Calculated properties

With rigid-ion Morse (force field), we obtain for 2H-ScCuO₂ (-2.4% (101̄0) biaxial strain) (remark: without LO-TO splitting) a highest Γ-point phonon frequency of 826 cm^-1.

Experiment gives Ba2BiTaO6 (R-3) a band gap of 3.2 eV (film, 40 nm, optical absorption). Calculations on Ba₂BiTaO₆ in I4/m, tetragonal (-1.2% axial strain in the [001] direction) with r²SCAN yield a calculated band gap of 2.99 eV.

Measurements on Mg0.25Zn0.75O (alloy, wurtzite, P63mc) find a band gap of 3.8 eV (film, 300 K, optical absorption). With LDA, we obtain for MgZn3O4 in Pmm2 (-3% biaxial strain in the (001) plane, other dimensions held) a calculated lowest direct bandgap of 1.274 eV.

Calculations on Gd₂AuSn₄ in P4̄m2, tetragonal (lattice parameters set to Gd₂AuBi₄ values) with PW91 yield a highest spin magnetic moment among all atomic sites of 7.144 μ_B.

In the lab, BaSnO3 (Pm-3m) shows a volume of 13.87 Å³/atom (diffraction). With WC, we obtain for cubic barium stannate in Pm3̄m, cubic a V/N of 14.4 Å3/atom.

With rev-vdW-DF2, we obtain for CdSn₃O₄ in P4mm, tetragonal (remark: doubtful) a directional harmonic mean hole mass ⟨1/m_h*⟩⁻¹ of 0.944 m0.

Experiment gives GaN (P63mc) a C33 of 390 GPa (wurtzite, 298 K), a C44 of 105 GPa (wurtzite, single crystal, bulk), a Poisson's ratio of 0.183 (298 K), a Knoop hardness of 10.8 GPa (wurtzite, 300 K), a longitudinal speed of sound of 7.8 km/s (from the single-crystal elastic constants) and a transverse speed of sound of 4.44 km/s (from the single-crystal elastic constants). With PBE, we obtain for wurtzite gallium nitride a C33 of 355.7 GPa, a C44 of 87.57 GPa, a Poisson's ratio from the Hill-averaged bulk and shear moduli of 0.248, an estimated Vickers hardness (empirical correlation) of 15.32 GPa, a longitudinal sound velocity v_l (polycrystalline) of 7.191 km/s and a speed of sound (shear waves, polycrystal) of 4.160 km/s.

Calculations on Hf2Ge in I4/mcm (+3% biaxial strain in the (100) plane, other dimensions held) with r²SCAN yield an average nearest-neighbour interatomic distance of 2.810 Å, a shortest Ge nearest-neighbour distance of 2.713 Å and a maximum distance from Ge to its first-shell neighbors of 2.883 Å.

With PBE, we obtain for AuGa in P3m1 an E_f of -0.07 eV atom⁻¹.

With PBE, we obtain for CuZr in Pm-3m (+3% biaxial strain in the (111) plane) a V/N of 18.1 Å3/atom.

Calculations on GaAl₂As₂P in Cm, monoclinic (+1.2% axial strain in the [100] direction) with PET-OMAD-S (machine-learned potential) yield a V/N of 22.1 Å3/atom.

With rev-vdW-DF2, we obtain for Hf₂S₃Se in P3m1, trigonal a ρ of 6.404 g/cm3, an average nearest-neighbour interatomic distance of 2.564 Å, a cell parameter a of 3.646 Å, a c-axis length of 23.97 Å and an average nearest-neighbor distance at the 6-coordinate Hf site of 2.576 Å.